Calculated properties

At the r²SCAN level, Sr4CaCdP2Bi2 (space group P4/mmm) shows a volume of 34.6 Å3/atom. At the GGA-PBEsol level, Lu2Si2O7 (space group C2/m) shows a volume of 12.6 Å3/atom. Experimentally, it has a volume of 12.51 Å³/atom (293 K, diffraction). According to r2SCAN+D3(BJ), NbV3O10 (space group Pm) has a volume of 11.5 Å3/atom. At the GFN1-xTB (tight binding) level, Nb3S2 (space group I4/mmm) (remark: doubtful: it relaxed to a cell whose proportions differ from the given one's by over 8%) shows a volume of 16.5 Å3/atom. According to GGA-PBEsol, V3Cr (space group P4/mmm) has a volume of 12.4 Å3/atom. At the GGA-PBEsol level, CoVGe (space group Pnma) shows a volume of 12.4 Å3/atom. At the r²SCAN level, AlAuCaGe (space group R3m) shows a volume of 21.5 Å3/atom. According to r²SCAN, HgMg₂Se₂Te (space group Cmc2₁) has a volume of 29.4 Å3/atom. At the GGA-PBEsol level, Al₂Zr₃Hf₃C₂ (space group Cm) shows a volume of 17.3 Å3/atom. According to HSE06, TiSb (space group P2₁3) has a volume of 19.2 Å3/atom. When TiSb (P63/mmc) is measured, the volume is 22.91 Å³/atom (diffraction). At the GGA-PBEsol level, Fe₂Si₇GeAs₃P₅ (space group P1) shows a volume of 16.6 Å3/atom. According to GGA-PBEsol, Al₃Cu₂Ta₃ (space group P3m1) has a volume of 16.2 Å3/atom. At the GGA-PBEsol level, HgZnCd3STe4 (space group P1) shows a volume of 30.8 Å3/atom. According to r²SCAN, TiHfN (space group C2/m) has a volume of 13.9 Å3/atom. According to GGA-PBEsol, CuV₉ (space group Cmmm) has a volume of 12.8 Å3/atom. According to r²SCAN, Ru₄SiGe (space group Pmn2₁) has a volume of 13.4 Å3/atom. According to GGA-PBEsol, ZrNbSi (space group Pnma) has a volume of 17.6 Å3/atom. At the r²SCAN level, RhNiMo₂Ti₄ (space group P4/mmm) shows a volume of 14.7 Å3/atom. According to GGA-PBEsol, Al₂GaIn₃N₆ (space group C2) has a volume of 12.9 Å3/atom. At the HSE06 level, CoPd2PtSe6 (space group R-3) shows a volume of 19.4 Å3/atom. According to HISS+SOC, Mg2HgHf3Ti3Ag3 (space group Cmm2) has a volume of 19.2 Å3/atom. At the r²SCAN level, AlTiCl₆ (space group R3̄) shows a volume of 21.4 Å3/atom. According to GGA-PBEsol, AlFe₃ (space group Immm) has a volume of 11.3 Å3/atom. At the GGA-PBEsol level, Mg2Zn4GeO8 (space group I4/mmm) shows a volume of 10.2 Å3/atom.